Simulation summary

With HSE, we obtain for SrTe (#160) a theoretical band gap of 2.59 eV. Measurements on SrTe (Fm-3m) find a smallest direct gap of 3.6 eV (optical spectroscopy).
With vdW-DF3-opt1, we obtain for Ag4SiGeSeS5 (#8) a theoretical band gap of 0.00 eV.
Calculations on stannite-type Ag2ZnSnS4 ((001) biaxial strain, ε = +0.5%) with HSE yield a theoretical band gap of 1.38 eV.
Calculations on Cr3Si-type V3Ni with GGA-PBEsol yield a theoretical band gap of 0.00 eV. Experimentally, it has a band gap of 0 eV (A15, a metal, no gap).
Calculations on BiGaTeO6 (P312) with HSE yield a theoretical band gap of 3.56 eV. As measured, BiGaTeO6 (P312) has a band gap of 3.49 eV (298 K, UV-vis diffuse reflectance).
Calculations on InGa6P7 (#44) ((001) biaxial strain, ε = +2.4%) with GGA-PBEsol yield a theoretical band gap of 1.12 eV.
With r²SCAN, we obtain for TiAuAl (#216) a theoretical band gap of 0.85 eV.
With GGA-PBEsol, we obtain for NiCuPb2 (#164) (keeping the NiCuSb2 lattice) a theoretical band gap of 0.00 eV.